Calculated properties

1. anatase TiO2 [No. 141]: Buckingham (force field) energy difference ΔE with respect to the Pbca phase 41.81 meV/atom
2. orthorhombic WVO4 [No. 65]: GGA-PBE longest V bond length in the first coordination shell 1.994 Å
3. CdI2-type TiTe2: HSE theoretical bandgap energy 0.00 eV; vs experimental value: band gap = 0 eV (metallic, no gap)
4. CoPt3Cu3 [Imm2]: SevenNet-l3i5 (machine-learned potential) bulk modulus B0 205 GPa
5. orthorhombic Ni3Zn3Pb2 [No. 25]: vdW-DF-cx average DOS within approximately ±0.2 eV of the Fermi level 0.563 states/eV per atom
6. Mg2TaSb3O12 [Cmm2]: DFT-LDA theoretical bandgap energy 1.94 eV
7. As, atomically thin sheet: r²SCAN (remark: doubtful: it relaxed to a cell whose proportions differ from the given one's by over 8%) CBM depth below vacuum 3.84 eV
8. L21 LaAu2In: GGA-PBEsol heat of formation -0.70 eV/atom
9. trigonal PbZnI4 [No. 156], under biaxial strain of +2.4% in the (0001) plane: GLLB-SC theoretical bandgap energy 2.23 eV
10. trigonal HgZnS2 [No. 156], 1 GPa: GGA-PBEsol ΔV/V0 -1.468 %
11. delta-Ni2Si: PET-OMat-S (machine-learned potential) heat of formation -0.55 eV/atom; vs experimental value: formation enthalpy = -132 kJ/mol (anti-PbCl2 type, low-temperature form, 298 K)
12. tetragonal YSc2GaN4 [No. 123]: MACE-MPA-0 (machine-learned potential) bulk modulus B0 179 GPa